First-principles data

According to HSE06, GaN has a computed smallest direct gap of 2.982 eV. When it is measured, the band gap is 3.4 eV (hexagonal).

At the PBEsol level, Ge2Sc2Te5 [P-3m1] shows a computed smallest direct gap of 0.778 eV.

According to LDA, HfO4Ti [P-4m2] (on the lattice of HfZrO4) has a computed smallest direct gap of 2.162 eV.

According to PBE, a sheet of MoTe2 (+1.2% biaxial strain in its plane) has a computed smallest direct gap of 0.987 eV.

At the PBE level, Cd2SeTe [P3m1] shows a computed smallest direct gap of 0.352 eV.

At the HSE06 level, PbCaTiSnO6 [F-43m] (on the lattice of PbCaHfSnO6) shows a computed smallest direct gap of 4.250 eV.

According to HSE06@PBE, a sheet of Ga2SeS (+1% biaxial strain in its plane) has a computed smallest direct gap of 3.327 eV.

According to r2SCAN, BiPSe4 [Cmcm] has a computed smallest direct gap of 0.599 eV.

According to HSE06, CdMg4S5 [I-4m2] has a computed smallest direct gap of 3.826 eV.

At the HSE06 level, beta-P2Zn [P21/c] shows a computed smallest direct gap of 1.514 eV. Experimentally, P2Zn (P21/c) has a band gap of 1.6 eV (beta, monoclinic, exciton optical spectroscopy).

At the PBE0@PBE level, Cd3Mg3SeTe5 [P3m1] (+3.6% biaxial strain in the (10-10) plane) shows a computed smallest direct gap of 1.808 eV.

According to PBEsol, PtS2Se2Sn [Imm2] has a computed smallest direct gap of 0.612 eV.